Simulation summary

With r²SCAN+D4, Reuss's bound, as under hydrostatic pressure, we obtain for tetragonal CsPb2Br5 (space group I4/mcm) a bulk modulus K of 15 GPa. Measurements on it find a bulk modulus of 11.5 GPa (tetragonal layered, high-pressure diffraction).
With BLYP, we obtain for PdCrO2 delafossite a bulk modulus K of 154 GPa.
With optB86b-vdW, we obtain for famatinite-type Cu3SbSe4 a bulk modulus K of 63 GPa.
With rVV10, we obtain for stibnite antimony trisulfide (space group Pnma) a bulk modulus K of 31 GPa. Experimentally, it has a bulk modulus of 27.2 GPa (300 K, synchrotron powder XRD).
Calculations on B1 potassium bromide with BEEF-vdW yield a bulk modulus K of 14 GPa. In the lab, KBr (Fm-3m) shows a bulk modulus of 15.2 GPa (NaCl type, mean cation polyhedral modulus, equals crystal's by symmetry).
Calculations on infinite-layer LaNiO2 with HSEsol yield a bulk modulus K of 170 GPa.
With r²SCANh, we obtain for CaZn2 (space group Imma) a bulk modulus K of 49 GPa.
Calculations on mullite-type Bi2Ga4O9 with r²SCAN yield a bulk modulus K of 102 GPa. As measured, it has a bulk modulus of 102 GPa (synchrotron powder XRD in diamond anvil cell).
With r²SCAN+D4, we obtain for ZrMo2 Laves phase a bulk modulus K of 198 GPa. Measurements on ZrMo2 (Fd-3m) find a bulk modulus of 200.4 GPa (C15 Laves, polycrystal, sample with 5% Mo, corrected for porosity, ultrasonic pulse-echo).
With r²SCANh, we obtain for Nb2AlC MAX phase a bulk modulus K of 187 GPa. Measurements on it find a bulk modulus of 165 GPa (sound velocities).
Calculations on α-tin with optB86b-vdW yield a bulk modulus K of 39 GPa. Experiment gives it a bulk modulus of 42.6 GPa (α (diamond cubic)).
Calculations on B1 calcium selenide with HSE06 yield a bulk modulus K of 50 GPa. Experiment gives it a bulk modulus of 49 GPa (NaCl type, mean cation polyhedral modulus, equals crystal's by symmetry).
Calculations on rock-salt sodium chloride (space group Fm-3m) with vdW-DF3-opt2 yield a bulk modulus K of 28 GPa. Experiment gives NaCl (Fm-3m) a bulk modulus of 25.3 GPa.
Calculations on cesium manganese bromide (CsMnBr3) (space group P63/mmc) with MS2 yield a bulk modulus K of 14 GPa.
With optB86b-vdW, we obtain for B1 lead selenide a bulk modulus K of 52 GPa. As measured, it has a bulk modulus of 50 GPa.
Calculations on awaruite (FeNi3) with rev-vdW-DF2 yield a bulk modulus K of 207 GPa.
Calculations on corundum (alumina) with HSE06 yield a bulk modulus K of 258 GPa. Experiment gives it a bulk modulus of 239 GPa (powder, X-ray diffraction under hydrostatic compression).
With revPBE+D3, we obtain for gallium antimonide-I a bulk modulus K of 53 GPa. In experiments on GaSb (F-43m), the bulk modulus is 56.5 GPa.
Calculations on C15 CaAl2 (space group Fd-3m) with r²SCAN, Reuss's bound at 300 K yield a bulk modulus K of 57 GPa. Experimentally, CaAl2 (Fd-3m) has a bulk modulus of 47 GPa.
With revPBE+D3, we obtain for ammonium chloride phase III a bulk modulus K of 27 GPa. Measurements on NH4Cl (solid, Pm-3m) find a bulk modulus of 17.8 GPa (293 K, cubic, from single-crystal elastic constants).
Calculations on bismuth germanate (Bi4Ge3O12) (space group I-43d) with optB88-vdW yield a bulk modulus K of 58 GPa.
With RPA, we obtain for brucite Mg(OH)2 (space group P-3m1) (on the r2SCAN+rVV10 structure) (remark: Reuss's bound; only a stand-in for this quantity) a bulk modulus K of 46 GPa. When it is measured, the bulk modulus is 39.6 GPa (brucite).
Calculations on rock-salt europium telluride with BLYP yield a bulk modulus K of 29 GPa. When it is measured, the bulk modulus is 40 GPa (298 K).
Calculations on L12 scandium trialuminide with r²SCANh yield a bulk modulus K of 96 GPa. When it is measured, the bulk modulus is 99 GPa (L1_2, 298 K).